Simulation summary

1. SnS, 2D sheet: DFT-LDA (remark: without LO-TO splitting) highest zone-center phonon 300 cm⁻¹
2. InSb [#123]: DFT (PBEsol) density of states within about 0.2 eV of the Fermi level 0.523 states/eV per atom, mean Fermi velocity 9.350 10⁵ m/s
3. HgZnTe2 [#160]: DFT (PBE) (remark: without LO-TO splitting) highest zone-center phonon 162 cm⁻¹
4. Sr2HfZrO6 [#99]: SevenNet-0 (machine-learned potential) (remark: without LO-TO splitting) highest zone-center phonon 808 cm⁻¹
5. Ge2SSe [#25]: PET-OMAD-S (machine-learned potential) (remark: without LO-TO splitting) highest zone-center phonon 204 cm⁻¹
6. BAl5N6 [#156]: DFT-LDA (remark: doubtful: it includes the strain energy of another functional's geometry) formation energy -1.51 eV per atom
7. Lu2ScAlO6 [#87], under 6 GPa: LAK calculated band gap 4.21 eV
8. MgSiN2 [#160]: HSE06@PBE calculated band gap 3.02 eV; vs expt.: MgSiN2 (wurtzite-type superstructure, orthorhombic, Pna21): band gap = 5.6 eV (powder, X-ray absorption and emission spectroscopy)
9. rock-salt AlN, with the lattice vectors of TiN: DFT-LDA bulk modulus 159 GPa; vs expt.: unstrained AlN (Fm-3m): bulk modulus = 295 GPa (powder, diamond anvil cell equation of state)
10. Na2CdSnS4 [I-42m]: MACE-MPA-0 (machine-learned potential) (remark: without LO-TO splitting) highest zone-center phonon 355 cm⁻¹
11. Rb4VS4 [#215]: revPBE (remark: doubtful: it includes the strain energy of another functional's geometry) formation energy -1.01 eV per atom
12. GeTiO2Se [Pmm2]: HSEsol calculated band gap 0.62 eV